At the rSCAN level, BiTaO4 (Cmcm) shows a volume of 14 Å³ per atom. Experiment gives BiTaO4 (Pnna) a volume of 13.72 Å³/atom (diffraction). At the DFT-r2SCAN level, AlAs shows a volume of 23 Å³ per atom. As measured, it has a volume of 22.67 Å³/atom (diffraction).